Calculations on SrTa$_{4}$O$_{11}$ in No. 182 (-1% [1$\bar{1}$00] uniaxial strain) with DFT-r2SCAN yield a cell volume per atom of 13 Å^3/atom. When unstrained SrTa4O11 (P6322) is measured, the volume is 13.05 Å³/atom (295 K, diffraction).
With GFN1-xTB (tight binding), we obtain for Ti$_{9}$O$_{17}$ in No. 2 a cell volume per atom of 9 Å^3/atom. Experiment gives it a volume of 10.45 Å³/atom (diffraction).
With r2SCAN+D3(BJ)-ATM, we obtain for C$_{8}$H$_{8}$OS$_{2}$ in No. 2 ((001) plane strained biaxially by +0.5%) a cell volume per atom of 10 Å^3/atom. Experimentally, unstrained C8H8OS2 (P-1) has a volume of 10.56 Å³/atom (123 K, diffraction).
Calculations on Fe2Cr3Se8 in R3m with optB88-vdW yield a cell volume per atom of 21 Å^3/atom.
Calculations on C$_{12}$H$_{12}$N$_{2}$Te$_{2}$ in No. 2 (pressurized to 6 GPa) with rVV10 (remark: doubtful: the cell isn't fully relaxed) yield a cell volume per atom of 9 Å^3/atom. When C12H12N2Te2 (P-1) at ambient pressure is measured, the volume is 11.63 Å³/atom (93 K, diffraction).
With DFT-r2SCAN, we obtain for HfNb$_{2}$MoC$_{4}$ in No. 12 (-1.5% [001] uniaxial strain) a cell volume per atom of 11 Å^3/atom.
With rev-vdW-DF2, we obtain for H$_{4}$NiO$_{2}$F$_{2}$ in No. 12 a cell volume per atom of 8 Å^3/atom.
Calculations on CaPdO$_{3}$ in No. 194 with SCAN yield a cell volume per atom of 13 Å^3/atom.
With DFT-r2SCAN, we obtain for MgAu$_{2}$SiS$_{2}$Se$_{2}$ in No. 5 a cell volume per atom of 24 Å^3/atom.
With DFT-r2SCAN, we obtain for V2B in I4/mcm (at 20 GPa) a cell volume per atom of 10 Å^3/atom.
With OFR2, we obtain for CdSiP2 in I-42d (-0.75% biaxial strain in the (001) plane) a cell volume per atom of 21 Å^3/atom.
Calculations on Ta$_{4}$Nb$_{5}$ in No. 139 with SG4 yield a cell volume per atom of 18 Å^3/atom.
Calculations on ZrAgAl in No. 189 with DFT-PBEsol yield a cell volume per atom of 18 Å^3/atom.
Calculations on palladium disulfide in No. 58 ((100) plane strained biaxially by +2.4%) with DFT-PBEsol yield a cell volume per atom of 18 Å^3/atom. As measured, unstrained PdS2 (Pbca) has a volume of 18.99 Å³/atom (diffraction).
Calculations on Cu$_{3}$MnSe$_{2}$S$_{2}$ in No. 35 with optB88-vdW yield a cell volume per atom of 21 Å^3/atom.
Calculations on AgBiS in No. 1 (pressurized to 8 GPa) with PET-OMAD-S (machine-learned potential) yield a cell volume per atom of 20 Å^3/atom.
Calculations on ZrRuFePb in No. 216 with SevenNet-0 (machine-learned potential) yield a cell volume per atom of 17 Å^3/atom.
With rev-vdW-DF2, we obtain for AlF$_{2}$Br in No. 12 a cell volume per atom of 21 Å^3/atom.
Calculations on As$_{4}$Te$_{3}$ in No. 166 ((0001) plane strained biaxially by -1.6%) with DFT-PBEsol (remark: doubtful: it relaxed to a cell whose proportions differ from the given one's by over 8%) yield a cell volume per atom of 25 Å^3/atom.
With DFT (LDA), we obtain for CuBrI in No. 36 (pressurized to 4 GPa) a cell volume per atom of 22 Å^3/atom.
With DFT-PBEsol, we obtain for In$_{6}$N$_{4}$PAs in No. 156 ((0001) plane strained biaxially by +1%) a cell volume per atom of 19 Å^3/atom.
With PET-OMAD-S (machine-learned potential), we obtain for Pb4SSe2Te in C2/m (-0.75% biaxial strain in the (001) plane) a cell volume per atom of 29 Å^3/atom.
With DFT-PBEsol, we obtain for Mg$_{2}$LaSmCu$_{4}$ in No. 187 (-1% [0001] uniaxial strain) a cell volume per atom of 19 Å^3/atom.
Calculations on Ag2CuIn4 in C2/m (at 3 GPa) with PET-OMat-S (machine-learned potential) yield a cell volume per atom of 21 Å^3/atom.